When Mo2Re2S3Te5 (P3m1) is calculated with HSE06, the density of states within about 0.4 eV of the Fermi level is 0.210 states/eV per atom, the spin polarisation near the Fermi level is 48.24 % and the largest spin moment on one atom is 0.814 μB. When AlS (Pnnm) is calculated with PBEsol, the transverse speed of sound in a polycrystal is 2.700 km/s and the elastic Debye temperature is 316.8 K. We ran PBEsol on BiIn2Pd4SbZr4 (I-4) (+1% isotropic strain within the (001) plane) and found that its energy relative to the unstrained cell is 2.458 meV/atom and its mean in-plane stress, positive in tension is 1.858 GPa. We ran rVV10 on C8H21NO4Te (P-1) and found that its density is 1.777 g/cm³, its mean distance to the nearest neighbour is 1.168 Å, its lattice constant a is 8.482 Å, its lattice constant b is 8.745 Å, its lattice constant c is 9.361 Å and its mean distance from the Te site to its 4 nearest neighbours is 1.867 Å. When C4Ge2Pb3Sn3 (Pmm2) is calculated with PBEsol, the volume is 21.0 Å³ per atom. We ran PBEsol on Na2Se3Si (Cmc2_1) (-0.5% isotropic strain within the (001) plane) and found that its hole mass (harmonic mean over directions) is 0.984 m_e, its energy relative to the unstrained cell is 0.330 meV/atom and its mean in-plane stress, positive in tension is -0.297 GPa. We ran CHGNet 0.3.0 (machine-learned potential) on CoLiO6Si2 (R3) and found that its lowest optical phonon at the zone centre (negative if imaginary) is 254.6 cm⁻¹. We ran r²SCAN on Ge3Nb2Si3Zr (C2) and found that its density of states within about 0.2 eV of the Fermi level is 0.223 states/eV per atom. When Ba6SSe3Te2 (C2/m) (-0.8% biaxial strain in the (100) plane) is calculated with HSE06, the longest distance from Ba to its first shell of neighbours is 3.473 Å and the strain normal to the (100) plane is 0.270 %. We ran evGW@r2SCAN on SeSnTe (I2_12_12_1) and found that its computed smallest direct gap is 2.569 eV and its median energy of the optical transitions is 5.605 eV. When Fr4MgP2 (R-3m) is calculated with TASK, the computed band gap is 1.89 eV. We ran PBEsol on Co2Si2U (Fmmm) (+1% isotropic strain within the (001) plane) and found that its density of states within about 0.4 eV of the Fermi level is 1.576 states/eV per atom, its spin polarisation near the Fermi level is 8.72 %, its largest spin moment on one atom is 1.325 μB, its energy relative to the unstrained cell is 1.538 meV/atom and its mean in-plane stress, positive in tension is 0.395 GPa. When NbW2AgAl5 (C2) (-0.5% biaxial strain in the (100) plane) is calculated with r²SCAN, the volume is 15.9 Å³ per atom. When CuIrNbRu (Pmmm) (-1.2% isotropic strain within the (001) plane) is calculated with vdW-DF, the density of states within about 0.2 eV of the Fermi level is 0.988 states/eV per atom, the mean Fermi velocity is 2.680 10⁵ m/s, the energy relative to the unstrained cell is 4.377 meV/atom and the mean in-plane stress, positive in tension is -4.039 GPa. When C6Cl2N4S2 (P2_1/c) is calculated with r2SCAN+D3(BJ) (remark: doubtful), the electron effective mass is 1.88 electron masses. When AgAu4Sn3Sr2 (P-4m2) (+1% isotropic strain within the (001) plane) is calculated with r²SCAN, the density of states within about 0.2 eV of the Fermi level is 0.333 states/eV per atom, the energy relative to the unstrained cell is 1.042 meV/atom and the mean in-plane stress, positive in tension is 0.677 GPa. When CoPd2NiSi4 (Pm) is calculated with MACE-MPA-0 (machine-learned potential), the shear modulus (Hill average) is 65.77 GPa, the Young's modulus (Hill average) is 173.9 GPa, the Poisson's ratio (Hill average) is 0.322, the longitudinal speed of sound in a polycrystal is 6.022 km/s, the transverse speed of sound in a polycrystal is 3.087 km/s and the elastic Debye temperature is 434.3 K. When ScPd2Li (Fm-3m) is calculated with r²SCAN, the reflectance at 589 nm is 52.58 %, the refractive index at 589 nm is 2.039, the extinction coefficient at 589 nm is 2.822, the refractive index at 193 nm is 1.088 and the extinction coefficient at 193 nm is 1.984. We ran vdW-DF on Ge3Si2Sn3 (R3m) and found that its density of states within about 0.2 eV of the Fermi level is 0.106 states/eV per atom. We ran GLLB-SC on C2H6N10O2 (P-1) (external pressure of 4.5 GPa) (remark: doubtful) and found that its hole mass (harmonic mean over directions) is 2.743 m_e. In experiments on FePt (P4/mmm) at ambient pressure, the volume is 13.80 Å³/atom (diffraction). We ran PET-OMat-S (machine-learned potential) on L10 iron platinum (P4/mmm) (external pressure of 4 GPa) and found that its volume is 12.9 Å³ per atom. We ran HSE06 on Ge2In2TiV3 (P3m1) and found that its computed band gap is 0.00 eV. Experimentally, unstrained InN (P63mc) has a band gap of 0.7 eV (300 K, direct). We ran HSE06 on wurtzite InN (P63mc) (+3.38% shear strain between [1-100] and [11-20]) and found that its computed band gap is 0.66 eV. We ran r²SCAN on Ca2CdO3 (Immm) (lattice fixed to that of Ca2MgO3) and found that its elastic Debye temperature is 569.5 K.